hexagonal SiSn [P6₃mc], -1.5% biaxial strain in the (0001) plane
functional: r2SCAN+D3(BJ)+SOC
average volume per atom: 26 A^3/atom

orthorhombic CdMgSSe [Pmm2], -0.75% biaxial strain in the (001) plane
functional: DFT-HSE06
average volume per atom: 20 A^3/atom

orthorhombic Al₅As₃Se₃ [Pmm2]
functional: PET-MAD-S 1.6 (machine-learned potential)
average volume per atom: 24 A^3/atom

ZrAg5 [P4/mmm]
functional: DFT (LDA)
average volume per atom: 17 A^3/atom

orthorhombic SSeSi [Ima2], at 6 GPa
functional: r2SCAN+D3(BJ)
average volume per atom: 21 A^3/atom

ZnAl4As4S [R3m]
functional: PET-OMat-S (machine-learned potential)
average volume per atom: 23 A^3/atom

monoclinic AsGa₂In₂P₂Sb [P2]
functional: PBEsol+D3
average volume per atom: 25 A^3/atom

tetragonal diiron boride, at 8 GPa
functional: DFT-PBEsol
average volume per atom: 8 A^3/atom
expt.: Fe2B (I4/mcm) at ambient pressure: volume 9.24 Å³/atom (diffraction)

tetragonal GePb₃Se₄ [P4/mmm]
functional: HISS
average volume per atom: 28 A^3/atom

La5YAu4Ga2 [I4mm]
functional: DFT-HSE06
average volume per atom: 26 A^3/atom

rhombohedral Pb₅SSeTe₃ [R3m]
functional: DFT-r2SCAN
average volume per atom: 32 A^3/atom

VPd2Au [P4/mmm], +1.5% uniaxial strain along [100]
functional: DFT-PBEsol
average volume per atom: 15 A^3/atom

orthorhombic MoNbTaW [Cmm2]
functional: DFT-PBEsol
average volume per atom: 16 A^3/atom

monoclinic OTa₆ [C2/m], +1.2% biaxial strain in the (001) plane
functional: DFT-r2SCAN
average volume per atom: 16 A^3/atom

trigonal CdHgSe₄Zn₂ [P3m1], at 2 GPa
functional: Stillinger-Weber (force field)
average volume per atom: 24 A^3/atom

InAt3 [C2/m]
functional: BEEF-vdW
average volume per atom: 50 A^3/atom

Pt3Zn2Sb [P-3m1]
functional: r2SCAN+SOC
average volume per atom: 16 A^3/atom

monoclinic SSe₂Sn₄Te [C2/m]
functional: PET-OMAD-S (machine-learned potential)
average volume per atom: 27 A^3/atom

TiPdGe [F-43m]
functional: DFT-r2SCAN
average volume per atom: 17 A^3/atom
expt.: TiPdGe (P-62m): volume 15.52 Å³/atom (293 K, diffraction)

In3GaSbAs3 [P3m1]
functional: optB88-vdW
average volume per atom: 30 A^3/atom

orthorhombic PbTe₂ [Pnnm]
functional: DFT-r2SCAN
average volume per atom: 39 A^3/atom

orthorhombic Ir₂La₂Ni [Immm], +3% biaxial strain in the (001) plane
functional: PET-OMat-S (machine-learned potential)
average volume per atom: 22 A^3/atom

gamma-TiCu [P4/nmm], +1.5% biaxial strain in the (110) plane
functional: DFT-HSE06
average volume per atom: 15 A^3/atom
expt.: unstrained TiCu (P4/nmm): volume 14.22 Å³/atom (diffraction)

InSbO3 [R3m]
functional: r2SCAN+rVV10
average volume per atom: 16 A^3/atom

orthorhombic InPt₂Zn [Pmm2]
functional: PET-OMat-S (machine-learned potential)
average volume per atom: 17 A^3/atom

tetragonal silver(II) oxide [P4₂/mmc]
functional: BLYP
average volume per atom: 16 A^3/atom
expt.: AgO (C2/c): volume 13.33 Å³/atom (diffraction)

Cu8Ga [I4/mmm]
functional: r2SCAN+rVV10
average volume per atom: 12 A^3/atom

cubic lutetium pyrosilicate [Fd3̄m]
functional: DFT-PBEsol
average volume per atom: 10 A^3/atom
expt.: Lu2Si2O7 (C2/m): volume 12.51 Å³/atom (293 K, diffraction)

tetragonal FeIr₃ [P4/mmm], +2.4% biaxial strain in the (110) plane
functional: TM
average volume per atom: 14 A^3/atom

KYSSe [R3m]
functional: MS1
average volume per atom: 28 A^3/atom

wolframite nickel tungstate, -3% biaxial strain in the (100) plane
functional: vdW-DF2
remark: not the ground state
average volume per atom: 11 A^3/atom
expt.: unstrained NiWO4 (P2/c): volume 10.65 Å³/atom (diffraction)

monoclinic Cu₂Te₄VY [P2/m]
functional: DFT-r2SCAN
average volume per atom: 27 A^3/atom